Simulation summary

crystal & symmetry & system & functional & remark & volume [Å³ per atom] & lab value \\
\hline
MnRh & Pmma, No. 51 & - & DFT-r2SCAN & doubtful: it relaxed to a cell whose proportions differ from the given one's by over 8% & 13.9 & MnRh (Pm-3m): volume = 14.20 Å³/atom (diffraction) \\
TiNbSe4 & P2/m, No. 10 & ε_biax = +1% in the (001) plane & rVV10 & - & 22.9 & - \\
TiPtS2Se2 & P-3m1, No. 164 & - & rVV10 & - & 20.9 & - \\
Li4CaSb2 & R-3m & - & DFT-PBEsol & - & 21.2 & - \\
Ti8Ni2AgPd & I4/mmm, No. 139 & - & DFT-PBEsol & - & 15.1 & - \\
TaNb & Fd-3m, No. 227 & - & LAK & - & 19.1 & - \\
Sn3Pb2Si3 & Amm2, No. 38 & pressure: 2 GPa & DFT (LDA) & - & 28.3 & - \\
Rb2CuAgZn2Se4 & C2/m, No. 12 & -0.8% [100] uniaxial strain & DFT-r2SCAN & - & 26.8 & - \\
SrLaAgS3 & C2/m, No. 12 & - & DFT-PBEsol & - & 24.1 & - \\
CrB-type ScSi & Cmcm, No. 63 & - & DFT (LDA) & - & 17.2 & - \\
ScInN2 & I41/amd, No. 141 & pressure: 10 GPa & DFT-PBEsol & - & 11.4 & - \\
YLu3Sb2Se2 & Cm, No. 8 & - & DFT-HSE06 & - & 25.6 & - \\
Ni3Cu & P4/mmm, No. 123 & - & DFT (LDA) & - & 10.2 & - \\
BaPdZnIn & R3m, No. 160 & - & r2SCAN+SOC & - & 26.9 & - \\
AuSnSb & F-43m, No. 216 & - & DFT-PBEsol & - & 25.3 & - \\
CdHfN2 & R-3m, No. 166 & ε_biax = -0.8% in the (0001) plane & WC & - & 12.5 & - \\
BaO & P63mc, No. 186 & - & r2SCAN+D3(BJ)-ATM & - & 24.1 & - \\
MgTe & F-43m & - & DFT (LDA) & - & 32.2 & MgTe (P63mc): volume = 32.42 Å³/atom (diffraction) \\
SrAu2SiS3Se & P1, No. 1 & - & PET-MAD-S 1.6 (machine-learned potential) & - & 24.6 & - \\
Al8NP7 & P-4m2, No. 115 & pressure: 1.5 GPa & GFN1-xTB (tight binding) & - & 19.9 & - \\
Sc2ZrPdPt2 & C2/c, No. 15 & ε_biax = +2% in the (001) plane & DFT-HSE06 & - & 19.2 & - \\
cristobalite-type GeO2 & P41212, No. 92 & +2.25% [100] uniaxial strain & PET-OMAD-S (machine-learned potential) & - & 15.1 & unstrained GeO2 (P42/mnm): volume = 9.26 Å³/atom (diffraction) \\
1T-HfSe2 & - & +0.8% [1-100] uniaxial strain & rVV10 & - & 25.9 & - \\
TaSiGe & P4/nmm, No. 129 & - & PET-OMAD-S (machine-learned potential) & - & 15.8 & - \\
TaNb2Mn3Co3Ga3 & Imm2, No. 44 & - & DFT-r2SCAN & - & 12.8 & - \\
ZnWF6 & P312, No. 149 & - & DFT-r2SCAN & - & 12.4 & - \\
SrOsRuO6 & P312, No. 149 & - & DFT-PBEsol & - & 13.7 & - \\
Al3GaSe2S2 & Pm, No. 6 & - & HSE06+D3 & - & 23.6 & - \\
Mg2Cd3S5 & Imm2, No. 44 & ε_biax = +2% in the (100) plane & DFT-r2SCAN & - & 24.8 & - \\
LaZrB4 & P6/mmm, No. 191 & - & DFT (LDA) & - & 11.4 & - \\
SrGa4S7 & C2/c, No. 15 & - & r2SCAN+rVV10 & - & 24.1 & - \\
AgPdH3 & P63/mmc, No. 194 & - & DFT (LDA) & - & 9.1 & - \\